DFT results

GaAl5Se6, two-dimensional structure
functional: PBEsol
formation enthalpy: -0.65 eV atom⁻¹

RbBSe3 (P21/c), (010) facet, film 18.4 angstroms in thickness
functional: HSE06@PBE
conduction band minimum below the vacuum level: 1.79 eV

In5As3Sb2 (I-4m2)
functional: PET-OMAD-S (machine-learned potential)
remark: without LO-TO splitting
maximum zone-center phonon frequency (no LO-TO splitting): 208 cm⁻¹

WMoPbBaO8 (I-4)
functional: BLYP
formation enthalpy: -2.46 eV atom⁻¹

PdPt3GeSi3 (Pm), neutral vacancy on the Pt sublattice (VPt) (next to 1 Ge, 2 Pd, 2 Pt and 5 Si), pure-element reservoirs, 32-atom supercell
functional: r2SCAN
formation energy: 2.28 eV

ZnCuSTe (R3m)
functional: r2SCAN
average volume per atom: 22.1 Å^3/atom

CuInSSe (Cc), (010) surface, 12.2 Å film
functional: PBE
computed band gap: 0.49 eV
experimental value: bulk CuInSSe (alloy, I-42d): band gap = 1.2 eV

PbSiC2 (P3m1), Ge on the Si site (GeSi) (site 3 of 3), 1 in every 12 substituted
functional: r²SCAN+D3(BJ)
remark: doubtful: it includes the strain energy of another functional's geometry
substitution energy E_sub: 0.85 eV

BiSb3Se2Te4 (Cm), (010) facet, film 6.3 angstroms in thickness
functional: PBE
computed direct band gap: 0.623 eV

PbGeS2, two-dimensional structure
functional: r2SCAN
remark: doubtful: the cell and its end members may not have kept one structure
ΔE_mix vs. isostructural 2D PbS and 2D GeS: 24.55 meV/atom

BN (P-6m2), two-dimensional structure, thickness of 4 layers
functional: HSE06@PBE
remark: doubtful
conduction band minimum below the vacuum level: 1.00 eV
experimental value: BN (cubic, F-43m): electron affinity = -0.3 eV

bcc Fe (Im-3m), (110) surface, 7.9 Å film
functional: r2SCAN
magnetization M: 2.68 Bohr magnetons per atom

Bi3Se4 (R-3m)
functional: r²SCAN+D4
computed band gap: 0.00 eV

Si2CGe (P3m1), (11-20) facet, film 3.5 angstroms in thickness
functional: optB88-vdW
remark: doubtful: the gap is so narrow that the bands may be crossed or inverted
computed band gap: 0.02 eV

Co, (0001) thin film, about 12 Å thick, with ruthenium in place of the outermost cobalt
functional: PBE
DOS near E_F (about ±0.2 eV): 1.127 states/eV per atom
spin polarization ratio near the Fermi energy: -20.76 %
largest atomic spin magnetic moment: 1.625 μ_B

TaWTe4, sheet
functional: LDA+SOC
DOS near E_F (about ±0.4 eV): 0.580 states/eV per atom

Ge5SiN8 (I-4), neutral vacancy on the N sublattice (VN) (next to 3 Ge), pure-element reservoirs, 28-atom supercell
functional: r²SCAN+D3(BJ)-ATM
remark: doubtful: it includes the strain energy of another functional's geometry
formation energy: 2.92 eV

SrF2, (110) thin film, ~8 Å thick
functional: PBEsol
computed band gap: 5.69 eV

GaInS2, two-dimensional structure
functional: PBE
formation enthalpy: -0.59 eV atom⁻¹

VZrSi (P4/nmm), (001) facet, film 14.5 angstroms in thickness
functional: PBE
DOS near E_F (about ±0.2 eV): 0.905 states/eV per atom

Ge3Si3N8 (P-6), C substituting for N (next to 3 Si), 6.25% C
functional: HSE06@PBE
remark: doubtful
computed widest gap in the density of states around E_F: 1.848 eV

Cu2InAl3 (Fmm2), (110) surface, 6.6 Å film
functional: PW91
vacuum work function: 4.20 eV

Pb2SeTe (R-3m), (11-20) facet, film 8.9 angstroms in thickness
functional: PBEsol
average nearest-neighbour interatomic distance: 2.899 angstrom
film thickness t from the outermost nuclear positions: 6.899 angstrom
minimum interatomic distance: 2.852 angstrom

Sn2TiS6 (C2/m), two-dimensional structure, 1L
functional: PBE+D3(BJ)
cleavage energy: 0.36 J/m²